Compound; Space group; Case; Functional; Remark; Result; observed
Hf3Mn2In; No. 65; -; optPBE-vdW; -; cell volume per atom 17.8 Å^3/atom; -
Tl2CdF4; No. 139; -; DFT (r2SCAN); -; "lowest q = 0 optical phonon frequency ν_opt (minus sign if imaginary) -44.37 1/cm; one-third of the trace of the high-frequency dielectric tensor 3.219; polarization-averaged long-wavelength refractive index 1.794; double refraction (n_e − n_o) 0.051"; -
CdZn3Te4; No. 160; -; SevenNet-l3i5 (machine-learned potential); -; cell volume per atom 31.2 Å^3/atom; -
Ba2HfS2Te2; I4/mmm; -; DFT-LDA; -; cell volume per atom 29.1 Å^3/atom; -
Cu2CdSnSe3Te; No. 8; (010) plane strained biaxially by -1.5%, remaining dimensions unchanged; LAK; -; computed smallest valence-to-conduction band gap at the same k-point 0.293 eV; -
VIr3; Pm-3m; +3% uniaxial strain along [001]; optB88-vdW; -; "density of electronic states g(E) within roughly 0.2 eV on either side of the Fermi level 0.607 states/eV per atom; mean Fermi velocity ⟨v_F⟩ 4.564 10⁵ m/s; uniaxial stress σ (positive in tension) 11.56 GPa"; -
BaPd2Sn2; No. 12; -; DFT (PBEsol); without LO-TO splitting; highest Γ-point phonon frequency 185 1/cm; -
SnSi2Ge3; No. 8; +2% isotropic strain within the (001) plane; DFT (PBEsol); -; cell volume per atom 24.1 Å^3/atom; -
Hf2Nb2Cu; No. 139; -; hybrid DFT (HSE06); -; computed band gap E_g 0.00 eV; -
NbB4; Immm; on the lattice of CrB4; DFT-LDA; -; density of electronic states g(E) within roughly 0.2 eV on either side of the Fermi level 0.250 states/eV per atom; -
half-Heusler TaIrGe; -; constrained to the TaIrSi lattice; RS-DDH; -; computed band gap E_g 1.26 eV; unstrained TaIrGe (cubic half-Heusler (LiAlSi-type), F-43m): band gap 1.64 eV (ceramic, 300 K, UV-vis diffuse reflectance)
ScNbSn; P4/nmm; -; hybrid DFT (HSE06); -; formation energy per atom -0.52 eV atom⁻¹; -